DFT results

According to r²SCAN, the (100) surface plane of YFe₂GaC (yttrium iron gallium carbide) [Cmcm] has a γ_surf of 2.00 J/m2.

According to GGA-PBEsol, V3MoC [C2/m] has a density of 7.16 g/cc, a signed distance to the hull of all other phases (positive above) of 69 meV per atom and a density of states at the Fermi energy of 0.55 per eV per atom.

According to r²SCAN, the (11-1) surface plane of petedunnite (CaZnSi₂O₆) [C2/c] has a γ_surf of 1.04 J/m2.

According to r2SCAN+rVV10, the Ba-Ag-Sn compound Ba₃AgSn₃ [Imm2] has a density of 5.68 g/cc, a signed distance to the hull of all other phases (positive above) of 48 meV per atom, an atomisation energy per atom of 3.60 eV per atom and a density of states at the Fermi energy of 0.34 per eV per atom.

At the GW (G₀W₀@r2SCAN) level, KNb3O8 [P21/m] (start: r²SCAN) shows a theoretical electronic band gap of 5.48 eV. In the lab, KNb3O8 (Cmcm) shows an optical gap of 3.7 eV (at an unstated temperature, on a powder).

At the r²SCAN level, N24 Re1 Si17 [Pm] shows a largest site-resolved magnetic moment of 0.39 μ_B, a magnetization of 0.00 T and an energy by which FM order is favored over the best competing order of -1 meV per magnetic atom.

According to HSE, LaScS3 [Pnma] has a theoretical smallest valence-to-conduction band separation at the same k-point of 2.79 eV, a density of 4.09 g/cc and a signed distance to the hull of all other phases (positive above) of -22 meV per atom.

At the r²SCAN level, the Sr-Mg-Al compound Sr₂MgAl₃ [Cm] shows a density of 2.89 g/cc, a signed distance to the hull of all other phases (positive above) of 28 meV per atom, an atomisation energy per atom of 2.90 eV per atom and a density of states at the Fermi energy of 0.43 per eV per atom.

According to r²SCAN, LaPtSn [P-62m] has a modulus of rigidity of 47 GPa and a Young's modulus of 122 GPa.

According to r2SCAN+rVV10, Co4Be3Ge [P4/mmm] has a modulus of rigidity of 143 GPa and a Young's modulus of 354 GPa.

At the G₀W₀@r2SCAN level, ordered ZnTe₀.₂₅Se₀.₇₅ [I-42m] (against: ZnTe) shows a quasi-particle gap from single-shot GW of 2.54 eV.

According to DD-r2SCANH with spin-orbit coupling, barium tungsten oxide [P2₁/c] has a lowest direct band-to-band transition energy minus band gap in DD-r2SCANH of 0.09 eV.